Simulation summary

| Compound | Symmetry | Case | experiment | Functional | Remark | Result |
|---|---|---|---|---|---|---|
| LaSn2TaO6 | Fm-3m | - | - | SCAN | - | E_f -2.2 eV/atom |
| AgGaS2 | P3m1 | -3% uniaxial strain along [11-20] | - | PET-OMat-S (machine-learned potential) | - | E(ε) − E(0) -10.91 meV per atom; longitudinal stress in uniaxial tension (+) or compression (−) 0.172 GPa |
| SnPt3Te8 | C2/m, monoclinic | - | - | r²SCAN+D3(BJ) | - | DOS within ~0.4 eV of E_F 0.338 states/eV per atom |
| Pb2ZrO6 | P-3m1, trigonal | - | - | DFT (r2SCAN) | - | electron band mass 0.20 m_0 |
| Ti3Cu2In3 | P-62m, hexagonal | biaxially strained by +0.8% in the (0001) plane | - | DFT (PBEsol) | - | DOS within ~0.2 eV of E_F 0.886 states/eV per atom; maximum local spin moment 0.000 Bohr magnetons; E(ε) − E(0) 1.000 meV per atom; average in-plane stress (tensile positive) 1.294 GPa |
| Co3Ni2Cu2 | R3m | - | - | MS-B86bl | - | DOS within ~0.2 eV of E_F 0.742 states/eV per atom; spin polarization near E_F -59.74 %; maximum local spin moment 1.842 Bohr magnetons |
| LiLa2FeO6 | R-3, rhombohedral | - | - | HSEsol | not the ground state | reciprocal of the direction-averaged inverse hole effective mass 1.459 m_0; maximum local spin moment 2.699 Bohr magnetons |
| GaAlPAs | Pmm2, orthorhombic | -3% (001) biaxial strain, out-of-plane dimension fixed | - | evGW@r²SCAN | - | theoretical minimum direct band gap 2.281 eV |
| FeCo3Pt3 | Cm, monoclinic | using the FeCo3Ni3 cell parameters | - | DFT (PBEsol) | - | theoretical band gap 0.0 eV |
| Hf2TiMo9 | Immm, orthorhombic | - | - | DFT (r2SCAN) | - | cell parameter a 4.502 Å; b-axis lattice constant 9.076 Å; unit-cell edge length c 9.616 Å; density 10.72 g/cm^3; average nearest-neighbor distance 2.709 Å |
| TiWCo5IrAl4 | Pmmm | - | - | DFT (PBEsol) | - | E_f -0.4 eV/atom |
| FeCr2S4 | Fd-3m, cubic | - | volume = 17.83 Å³/atom (diffraction) | DFT (PBEsol) | not the ground state | atomic volume 16 Å³/atom |
| In2Al4As5Sb | P3m1, trigonal | at 2 GPa | - | PET-OMat-S (machine-learned potential) | - | atomic volume 26 Å³/atom |
| SnSe | I4/m, tetragonal | biaxially strained by -1.6% in the (001) plane | unstrained SnSe (Pnma): band gap = 0.9 eV (indirect) | DFT (r2SCAN) | - | theoretical band gap 1.1 eV |
| MgCd3Te4 | P-4m2 | - | - | HSE12 | - | theoretical minimum direct band gap 2.178 eV |
| Cu2CdGeS2Te2 | Fmm2 | +0.75% uniaxial strain along [001] | - | hybrid DFT (HSE06) | - | theoretical band gap 0.8 eV |